Simulation summary

## Sn5Ge3 [P-43m], -2.4% biaxial strain in the (001) plane
GFN1-xTB (tight binding) results
volume per atom: 29.1 A^3/atom

## SiO2 [I4/mmm]
MACE-MPA-0 (machine-learned potential) results
volume per atom: 17.8 A^3/atom
measured: SiO2 (P3221): volume 12.55 Å³/atom (diffraction)

## Sb₂Te₃ (antimony telluride) [R-3m]
r2SCAN+D4 results
volume per atom: 33.0 A^3/atom
measured: volume 31.24 Å³/atom (diffraction)

## Zr₂Ti₂NbN₅ [Immm], +3% (100) biaxial strain
PBEsol results
volume per atom: 11.0 A^3/atom

## In₈N₅P₃ [P3m1], -3% (0001) biaxial strain
PBE results
volume per atom: 18.7 A^3/atom

## MnCoGe [P63/mmc], -2% biaxial strain in the (0001) plane
PET-OMat-S (machine-learned potential) results
volume per atom: 12.0 A^3/atom

## CuAl7 [Pmmm]
MACE-MPA-0 (machine-learned potential) results
volume per atom: 15.8 A^3/atom

## SrCN2 [R-3m]
PBEsol results
volume per atom: 10.2 A^3/atom

## tetragonal hafnium oxide, -3% (001) biaxial strain
rSCAN results
volume per atom: 10.4 A^3/atom
measured: unstrained HfO2 (P21/c): volume 11.53 Å³/atom (diffraction)

## CuAl₃ [P6₃/mmc]
PBE results
volume per atom: 16.0 A^3/atom

## Mg₃Cd₃Zn₂S₈ [C2/m]
MACE-MPA-0+D3(BJ) (machine-learned potential) results
volume per atom: 17.9 A^3/atom

## Pb₂TiSnO₆ [Pmm2]
MACE-MPA-0 (machine-learned potential) results
volume per atom: 13.7 A^3/atom

## AgYO2 [P63/mmc]
PET-OMAD-S (machine-learned potential) results
volume per atom: 16.1 A^3/atom

## SnSi₂O₆ [C2]
SevenNet-0 (machine-learned potential) results
volume per atom: 15.0 A^3/atom

## HgSn₂ZnO₄ [P4/nmm]
rVV10 results
volume per atom: 16.5 A^3/atom

## vesignieite (BaH₂Cu₃V₂O₁₀) [C2/m]
PBEsol results
volume per atom: 11.5 A^3/atom
measured: volume 11.64 Å³/atom (diffraction)

## GeSc4Te7 [P-3m1]
rev-vdW-DF2 results
volume per atom: 29.2 A^3/atom

## LuNbO₄ (lutetium niobate) [P-4m2]
PBE results
volume per atom: 11.6 A^3/atom

## ordered Mg₀.₅Zn₀.₅O [R-3m]
PBE+D4 results
volume per atom: 9.8 A^3/atom

## WMoCSi [P3m1], +2% (0001) biaxial strain
PBEsol results
volume per atom: 12.7 A^3/atom

## ordered In₀.₅Ga₀.₅Sb [Cm]
PBEsol results
volume per atom: 31.6 A^3/atom

## PtCuIr [F-43m]
PBE results
volume per atom: 15.8 A^3/atom

## rutile NiF2 [P42/mnm]
SevenNet-l3i5 (machine-learned potential) results
volume per atom: 11.5 A^3/atom
measured: volume 11.12 Å³/atom (diffraction)

## FeNbO₄ (iron(III) niobate) [Cmmm]
PET-OMat-S (machine-learned potential) results
volume per atom: 11.6 A^3/atom
measured: FeNbO4 (P2/c): volume 10.82 Å³/atom (diffraction)

## ScLaBiFeO6 [R3], -1.5% uniaxial strain along [0001]
PBEsol results
remark: not the ground state
volume per atom: 12.6 A^3/atom

## H₄AsF [P6₃mc]
LDA results
volume per atom: 19.1 A^3/atom

## dhcp La [P63/mmc], started as P63/mmc
PET-OMAD-S (machine-learned potential) results
remark: doubtful: it relaxed to a cell whose proportions differ from the given one's by over 8%
volume per atom: 33.8 A^3/atom
measured: volume 37.42 Å³/atom (diffraction)

## CuSnO₂ [P4mm], -1.2% (001) biaxial strain
r2SCAN+D3(BJ) results
volume per atom: 15.8 A^3/atom

## hexagonal nickel selenide
MACE-MPA-0 (machine-learned potential) results
volume per atom: 15.6 A^3/atom
measured: volume 15.55 Å³/atom (diffraction)

## LaYGeI₂ [R3m], +2% (0001) biaxial strain
LDA results
volume per atom: 33.7 A^3/atom

## LaB12Ge [P4/mmm]
PBEsol results
volume per atom: 10.1 A^3/atom

## ordered Zr₀.₅Ti₀.₅O₂ [P2₁/m], under 10 GPa
PBE results
volume per atom: 10.4 A^3/atom